Calculated properties

r2SCAN+rVV10 predicts that Hf5Pt (P4/mmm) has a volume of 21 Å³ per atom. optB86b-vdW gives ZrW2O8 (C2/m) a volume of 15 Å³ per atom. When ZrW2O8 (P213) is measured, the volume is 17.44 Å³/atom (diffraction). HSE06+D3 predicts that kesterite Ag₂ZnSnTe₄ has a volume of 31 Å³ per atom. r2SCANh predicts that NaAg₁₆Cu₇P₈S₃₂ (I4̄) has a volume of 20 Å³ per atom. HSE06+D3 predicts that SrBi₂Te₄ (R3̄m) has a volume of 33 Å³ per atom. r2SCAN+rVV10 predicts that Sc₂BiO (P4/nmm) has a volume of 19 Å³ per atom. r2SCAN+U+rVV10 predicts that Mn₂CrSbO₆ (P2₁/c) has a volume of 11 Å³ per atom. Measurements on it find a volume of 10.63 Å³/atom (300 K, diffraction). r2SCAN meta-GGA predicts that AlVO₃ (R3̄) has a volume of 9 Å³ per atom.